Experiment gives PbCu2O2 (C2/c) a band gap of 1.7 eV (powder, optical measurement).
Task: estimate the HSE06 result for PbCu2O2 (#15).
Answer: calculated lowest direct bandgap 1.67 eV